{"formula": "Zn2NCl", "sg": "P-4m2", "xc": "PBE", "theoretical minimum vertical band gap [eV]": 0.666, "experiment": "Zn2NCl (Pna21): band gap 3.21 eV"}